DFT results

1. B1 rubidium chloride: PBE V/N 37.6 A^3/atom [expt.: volume = 35.63 Å³/atom (diffraction)]
2. BaAl2Si2 (#62): HSE06 calculated electronic band gap 0.00 eV
3. PaPt3 (Pm-3m): PBE ρ_calc 18.46 g/cm3, energy relative to competing phases 160 meV per atom, cohesive energy E_c 6.76 eV atom⁻¹, DOS(E_F) 1.80 per eV per atom
4. NaInSe2 (#122): r²SCANh calculated electronic band gap 2.51 eV
5. cubic PbMn7O12: r2SCAN ρ_calc 6.38 g/cm3, cohesive energy E_c 4.96 eV atom⁻¹, DOS(E_F) 0.131 per eV per atom
6. Hg2SnF6 (#2): r2SCAN V/N 16.6 A^3/atom
7. Na4CuFe3O8 (#166): r²SCAN+U largest atom-resolved magnetic moment 4.02 μB, magnetisation μ_0M 0.00 T, ferromagnetic stabilization energy relative to the lowest competing magnetic order -2 meV per magnetic atom
8. RbYS2 (#166): PBE net magnetization 0.00 μ_B/atom
9. K2Al2Sb2O7 (#164): PBE V/N 18.0 A^3/atom [expt.: volume = 17.00 Å³/atom (293 K, diffraction)]
10. Rb2BiTaO6 (#166): r2SCAN calculated electronic band gap 0.00 eV
11. barium copper sulfur fluoride (BaCuSF) (#129): PBE calculated lowest direct bandgap 1.61 eV [expt.: optical gap = 3.2 eV (at about 300 K)]
12. NiICl (#160): r²SCAN+rVV10 largest atom-resolved magnetic moment 1.48 μB, magnetisation μ_0M 0.00 T, ferromagnetic stabilization energy relative to the lowest competing magnetic order -4.7 meV per magnetic atom